DFT results

Compound & Symmetry & Case & Functional & Remark & Result & observed \\
\hline
alpha-zirconium monosilicide & Pnma & (211) face & r²SCAN & - & surface energy γ 1.81 J/m^2 & - \\
praseodymium stannate pyrochlore & - & temperature: 300 & r2SCAN+rVV10 & - & maximum directional lattice thermal conductivity at room temperature from the Boltzmann transport equation with r2SCAN 6.66 W m-1 K-1; isotope-pure κph at room temperature, averaged over directions (BTE, r2SCAN) 6.68 W m-1 K-1; proportion of heat-carrying phonon scattering due to four-phonon interactions in an r2SCAN BTE calculation at room temperature 6.0 %; thermal-conductivity-weighted median phonon mean free path at room temperature from r2SCAN BTE calculations 97.5 nm; κ_lat along the a axis at room temperature from the phonon Boltzmann equation in r2SCAN 6.66 W m-1 K-1; b-axis lattice thermal conductivity at room temperature from the Boltzmann transport equation with r2SCAN 6.66 W m-1 K-1 & - \\
hR24-tungsten triboride & - & - & r²SCAN & - & bulk modulus B 300 GPa & - \\
K1 Nd1 O2 & P6₃/mmc & - & a learned potential, harmonic, on a structure that the potential relaxed and DFT didn't & - & lowest Γ-point optical phonon frequency from a machine-learned potential (negative if imaginary) 41 cm-1; MLIP highest zone-center phonon frequency without the non-analytical correction 467 cm-1; minimum phonon frequency over cell-doubling q-points with a machine-learned interatomic potential (negative values denote imaginary frequencies) 27 cm-1; largest imaginary phonon frequency from a machine-learning potential (given as negative, 0 if none) 0 cm-1; upper limit of the phonon spectrum predicted by an ML potential 503 cm-1; MLIP-predicted mean phonon wavenumber 233 cm-1 & - \\
Ba4 Br6 Fe4 Hf2 O16 Pb1 Sr4 & P2/m & - & r2SCAN+U & - & calculated Eg 1.77 eV & - \\
Lu1 Sc5 Te10 Tl2 & C2/m & - & HSE & - & magnetic moment 0.00 Bohr magnetons per atom & - \\
Ga2 Li1 & Imma & - & r²SCAN & - & atomic volume 17.1 Å^3/atom & - \\
Cu3Ti2O6 & C2/m & - & r2SCAN+U & - & modulus of elasticity in shear 28 GPa; E-modulus 73 GPa & - \\
O4 Ra2 Si1 & Pnma & - & r²SCAN & - & atomic volume 17.2 Å^3/atom & - \\
ordered LiHf₀.₅Ti₀.₅IrGe₀.₅Si₀.₅ & R3m & - & r²SCAN & - & formation energy per atom -0.84 eV/atom & - \\
B11 Be5 F1 La4 O27 & P1 & - & r2SCAN+rVV10 & - & bulk modulus B 172 GPa & - \\
PtBe2Al & Fm-3m & - & r²SCAN & - & atomic volume 11.2 Å^3/atom & - \\
nickel tantalate & P321 & - & r2SCAN+U & the magnetic order is undecided & magnetic moment 0.07 Bohr magnetons per atom & - \\
In1 N2 W1 & P6̄m2 & - & GGA-PBEsol & - & modulus of elasticity in shear 101 GPa; E-modulus 259 GPa & - \\
pseudobrookite-type magnesium dititanate & - & - & r²SCAN & - & atomic volume 11.3 Å^3/atom & volume = 11.37 Å³/atom (diffraction) \\
Al2 Cs1 F1 I6 & Pa3̄ & - & DD-r2SCANH with spin-orbit coupling & - & bandgap difference (lowest direct − fundamental, DD-r2SCANH) 0.00 eV & - \\
Ba1 Ni2 P8 & I4/mmm & - & r²SCAN & - & theoretical density 3.92 g cm⁻³; energy above the convex hull of competing phases 185 meV per atom; cohesive energy (E_coh) 3.86 eV/atom; N(EF) 0.42 per eV per atom & - \\
HfTiSn2O6 & R3 & - & r²SCAN & - & modulus of elasticity in shear 22 GPa; E-modulus 54 GPa & - \\
AcZrNbO6 & P2/m & - & PBE0 & - & magnetic moment 0.00 Bohr magnetons per atom & - \\
Bi1 S3 Sc1 & Pnma & - & r²SCAN & - & theoretical density 5.16 g cm⁻³; energy above the convex hull of competing phases 25 meV per atom; cohesive energy (E_coh) 4.30 eV/atom & - \\
antiferroelectric orthorhombic lead hafnium oxide & - & - & r²SCAN & - & magnetic moment 0.00 Bohr magnetons per atom & - \\
Hf3 Li1 N4 & Pm3̄m & - & r²SCAN & - & energy width ΔE of the transparent range above the lowest plasmon resonance 0.75 eV; width of the photon-energy range with indefinite permittivity 0.00 eV; C* 28; CIE L* 35; a* (redness/greenness) -1; b* -28 & - \\
Ac1 Pb3 & Cmcm & (151) face & r²SCAN & - & surface energy γ 0.59 J/m^2 & - \\
Ca1 Li2 O4 Ti1 & I4̄2m & - & r2SCAN with the gap of HSE06, with independent particles & - & maximum principal long-wavelength index of refraction 1.86; single-oscillator energy E0 10.0 eV & - \\